Simulation summary

LiAs₃O₈ (space group C2/m, No. 12) was studied in HSE06, where its calculated energy gap equals 3.2 eV.

Na₂MnSnSe₄ (space group I4̄, No. 82) was studied in PBEsol+DMFT, where its calculated energy gap equals 1.6 eV.

Zr₁₀CrW (space group P1̄, No. 2) (-1.6% biaxial strain in the (001) plane) was studied in HISS, where its calculated energy gap equals 0.0 eV.

Within MS-PBEl, Sc₆RuTe₂ (space group P6̄2m, No. 189) (-2.25% uniaxial strain along [1-100]) is found to have a calculated energy gap of 0.0 eV.

Within DD-RSH-CAM, C₄H₇N₃Te₂ (space group P2₁/c, No. 14) (remark: doubtful: the cells may differ in a second way, such as a distortion that only some of them made, so their differences needn't come from the stated change) is found to have a calculated energy gap of 2.2 eV.

Within PBEsol, UFe₄Al₈ (space group I4/mmm, No. 139) is found to have a calculated energy gap of 0.0 eV.

UAgCu₄ (space group F4̄3m, No. 216) was studied in HISS (remark: not the ground state), where its calculated energy gap equals 0.0 eV. Experiment gives UAgCu4 (F-43m) a band gap of 0 eV (a metal, no gap).

Within HSE06, ordered PbSe₀.₅S₀.₅ (space group P4/mmm, No. 123) is found to have a calculated energy gap of 0.7 eV. Measurements on PbSe0.5S0.5 (alloy, Fm-3m) find a band gap of 0.33 eV (300 K).

Within HSE06+D3(BJ), Nb4Se3S5 (space group Cm) (Cm order with 58% unlike pairs) is found to have a calculated energy gap of 0.0 eV.

Within BLYP+D3(BJ), Ba₂AgSbO₆ (space group I4/m, No. 87) (+1.2% uniaxial strain along [001]) is found to have a calculated energy gap of 0.9 eV.

Ti₃Pt₃Ge₂Si (space group Imm2, No. 44) was studied in PBEsol, where its calculated energy gap equals 0.9 eV.

Within PBEsol, ordered Cd₀.₂Zn₀.₈Se (space group I4/mmm, No. 139) is found to have a calculated energy gap of 0.0 eV. Experiment gives Cd0.2Zn0.8Se (alloy, zincblende, F-43m) a band gap of 2.37 eV (film, 300 K, spectroscopic ellipsometry).

La₃RhSe₂ (space group I4/mmm, No. 139) was studied in r2SCAN, where its calculated energy gap equals 0.0 eV.

Within HSEsol, PbMgS₂ (space group Pmmn, No. 59) is found to have a calculated energy gap of 1.8 eV.

TaNbC2 (space group P-6m2) (at 20 GPa) was studied in LDA, where its calculated energy gap equals 0.0 eV.

TlSnSbBr₆ (space group P312, No. 149) (on the lattice of TlGeSbBr6) was studied in HSE12s, where its calculated energy gap equals 2.4 eV.